Calculated properties

Formula, Space group, System, Functional, Remark, Result, experiment
aluminum bromide (AlBr3), C2/m, "2D sheet, 2 layers", PBE+D3(BJ), -, conduction band minimum below the vacuum level 3.13 eV, -
orthorhombic perovskite lanthanum scandate (001), -, 11.3 Å film, PBE, -, calculated energy band gap 3.65 eV, bulk LaScO3 (Pnma): band gap 6.0 eV (onset of optical conductivity)
Hf5C2N3 (110), I4/mmm, 6.8 Å film, PBEsol, -, workfunction 2.74 eV, -
In2SeS, P63mc, "sheet, 3 layers", PBE+D3(BJ), doubtful, ionisation energy 5.96 eV, -